Computed values

zinc tin nitride(11-20) surface [R3m], 6.8 Å slab by PBE => ionization potential 5.21 eV
YScSiO5 [C2], neutral O vacancy (site 9 of 10), 32-atom cell, from the pure elements by r2SCAN+rVV10 (remark: doubtful: it includes the strain energy of another functional's geometry) => formation energy 6.26 eV
NaCl-type yttrium monosulfide by SevenNet-0 (machine-learned potential) => shear modulus (Hill average) 28.39 GPa, Young's modulus (Hill average) 77.27 GPa, elastic constant C11 192.6 GPa, elastic constant C12 42.68 GPa, elastic constant C44 12.78 GPa [experiment: shear modulus = 48.9 GPa (from the elastic constants, on a single crystal), Young's modulus = 125.5 GPa (single crystal, isotropic average of ultrasonic single-crystal elastic constants), C11 = 250 GPa, C12 = 20 GPa, C44 = 30 GPa]
zirconium triselenide [P21/m] by rev-vdW-DF2 => density of states within about 0.4 eV of the Fermi level 0.122 states/eV per atom
GaAl2P3 [Imm2], (100) surface, 5.8 Å film by HSE06@PBE => calculated smallest direct gap 1.341 eV
CSi3 [P3m1], neutral silicon vacancy defect (VSi) (next to 3 C), Si-rich environment, 36 atoms per supercell by PET-MAD-S 1.6 (machine-learned potential) => formation energy -0.31 eV
BiBr3 [P-31m], Te substituting for Br, 8.33% Te by PBE+D3(BJ) => net spin moment of the cell 1 μB, largest spin moment on one atom 0.437 μB
molybdenum dinitride [P63/mmc], niobium substitutional on molybdenum (NbMo), 1 in every 8 substituted by LDA (remark: doubtful: it includes the strain energy of another functional's geometry) => substitution energy -0.26 eV